Compound; Space group; System; experiment; Theory; Volume [Å³/atom]
lead mercury selenide PbHgSe2; P4/mmm; -; -; DFT-PBEsol; 25.2
C6H11NO5; P1; at 2 GPa; C6H11NO5 (P1) at ambient pressure: volume 8.15 Å³/atom (150 K, diffraction); DFT (LDA); 7.0
Fe-Pd-Cu compound FePd8Cu2; C2/m; (001) biaxial strain, ε = -1%; -; DFT-r2SCAN; 14.0
S; P-1; under 1 GPa; S (Fddd) at ambient pressure: volume 25.78 Å³/atom (diffraction); rev-vdW-DF2; 24.1
Cs2CuAuCl2Br4; I4/mmm; -1% uniaxial deformation along [100]; -; DFT-PBEsol; 30.1
Au-Al compound Au5Al; P4/mmm; -; -; optB88-vdW; 17.7
Bi3Te2S2; C2/m; -; -; OFR2; 32.3
yttrium lanthanum antimonide Y5La3Sb8; R-3m; -; -; DFT-PBEsol; 30.5
Li2HgSiSe3Te; Cm; -; -; DFT-PBEsol; 25.0
GeGaSbSe; P3m1; -; -; BEEF-vdW; 29.9
WAl4; I4/m; -; -; DFT-PBEsol; 15.1
MgAgInSe2S; P1; 56% unlike-species pairs, P1 ordering; -; MACE-MPA-0 (machine-learned potential); 27.2